SevenNet-l3i5 (machine-learned potential) run on Zn5Se2Te3 (Imm2), (100) surface, 4.2 Å film finished: γ_surf = 0.2 J m-2
PBEsol+DMFT run on Co2Se3, (0001) film, about 10 Å thick, with Mn for the outermost Co finished: calculated band-gap energy = 0.0 eV
GGA-PBEsol run on ZnPbSeTe, substitutional In impurity at the Pb site in a sheet, 1-in-9 replacement (remark: doubtful) finished: total magnetic moment per cell = 0.500 μB, highest spin magnetic moment among all atomic sites = 0.056 μB
HSE run on monoclinic CoPt4Ni3Si8 (cobalt platinum nickel silicide) (Pm) finished: density of electronic states g(E) within roughly 0.4 eV on either side of the Fermi level = 0.187 states/eV per atom
BEEF-vdW run on monoclinic ordered In0.2Ga0.8As (Cm), (010) face, 8.1 Å thick film finished: calculated band-gap energy = 1.1 eV; vs observed: In0.2Ga0.8As (alloy, F-43m): band gap = 1.13 eV (film, 300 K, direct; epitaxial single crystal on (100) GaAs, n = 1e17-1e18 cm-3, electroreflectance)
r²SCAN run on Ni finished: density of electronic states g(E) within roughly 0.4 eV on either side of the Fermi level = 1.218 states/eV per atom, spin polarization ratio near the Fermi energy = -75.06 %, highest spin magnetic moment among all atomic sites = 0.708 μB; vs observed: ordered moment = 0.62 μB (for Ni, neutron scattering)
GGA-PBEsol run on rhombohedral Pt6Ga8Ge (platinum gallium germanide) (R-3), substitutional Ni impurity at the Pt site, 1-in-12 replacement finished: density of electronic states g(E) within roughly 0.4 eV on either side of the Fermi level = 0.224 states/eV per atom
r²SCAN run on tetragonal B2Si2Ge2AsP (P-4) finished: hole effective mass (harmonic mean over directions) = 0.232 m0, BSiGeAs–BSiGeP mixing energy (P-4 endmembers as reference) = 4.895 meV per atom
HSE run on tetragonal TaZn intermetallic (P4/nmm) finished: calculated band-gap energy = 0.0 eV
HSE run on Ba3FeSn2O9 (P-3m1), Y substituting for Ba (site 2 of 2), 1 in 9 finished: total magnetic moment per cell = 13 μB, highest spin magnetic moment among all atomic sites = 4.110 μB
HSE run on rhombohedral GeSb2Te4 (R3m), substitutional Ti impurity at the Ge site, 1-in-7 replacement finished: calculated largest energy gap near the Fermi level = 0.454 eV, total magnetic moment per cell = 2 μB, highest spin magnetic moment among all atomic sites = 1.009 μB
HSE run on trigonal CaAu2AgZn2 intermetallic (P-3m1), substitutional Ga impurity at the Zn site, 1-in-12 replacement finished: energy of substitution = -0.2 eV
r²SCAN run on tetragonal Hf4TaN4 (hafnium tantalum nitride) (I4/m) finished: ΔEf = -1.6 eV atom⁻¹
DFT-LDA run on Zr2TiMo3N6 (P312), O substituting for N, 1 in 18 (remark: doubtful: it includes the strain energy of another functional's geometry) finished: energy of substitution = -1.3 eV
HSE run on monoclinic ordered Sr0.2Ca0.8O (C2/m), (010) face, 6.8 Å thick film finished: calculated band-gap energy = 3.3 eV
HSE run on tetragonal MgCdSn8Te10 (magnesium cadmium tin telluride) (P4/m) (remark: doubtful: it includes the strain energy of another functional's geometry) finished: CdSn4Te5–MgSn4Te5 mixing energy (I4/m endmembers as reference) = 0.317 meV per atom
GGA-PBEsol run on rhombohedral NiCuSn6 intermetallic (R-3) (remark: doubtful) finished: density of electronic states g(E) within roughly 0.2 eV on either side of the Fermi level = 0.371 states/eV per atom
PET-OMat-S (machine-learned potential) run on MgPt2Al (I4/mmm) finished: second-order elastic constant C44 = 78.99 GPa, VRH Poisson's ratio = 0.336, longitudinal sound velocity vl (polycrystalline) = 4.392 km s⁻¹, transverse acoustic velocity vT in polycrystalline form = 2.185 km s⁻¹, elastic-constant Debye temperature TD = 295.1 K
vdW-DF-cx run on orthorhombic LaPtAuAl5 intermetallic (Imm2), (100) face, 8.3 Å thick film finished: γ_surf = 1.5 J m-2
HSE12s run on Ca2YGa6 (P6/mmm), (10-10) surface, 6.3 Å film finished: calculated band-gap energy = 0.0 eV
optPBE-vdW run on LaOAt, two-dimensional (2D) nanosheet finished: calculated largest energy gap near the Fermi level = 3.021 eV, calculated highest occupied to lowest unoccupied eigenvalue gap = 3.021 eV
GGA-PBEsol run on trigonal Sr5NbV3O15 (strontium niobium vanadium oxide) (P3m1) finished: ΔEf = -2.9 eV atom⁻¹
DSH run on defect chalcopyrite Ga2MnSe4, substitutional Al impurity at the Mn site, 1-in-5 replacement finished: calculated largest energy gap near the Fermi level = 2.264 eV, total magnetic moment per cell = 21 μB, highest spin magnetic moment among all atomic sites = 4.652 μB; vs observed: undoped Ga2MnSe4 (defective chalcopyrite, I-4): band gap = 2.67 eV (single crystal, 0 K, temperature-dependent optical absorption)
TM run on monoclinic ordered Ta0.4Nb0.6Ru (P2/m), substitutional Pb impurity at the Ta site, 1-in-6 replacement (remark: doubtful: it includes the strain energy of another functional's geometry) finished: energy of substitution = 1.8 eV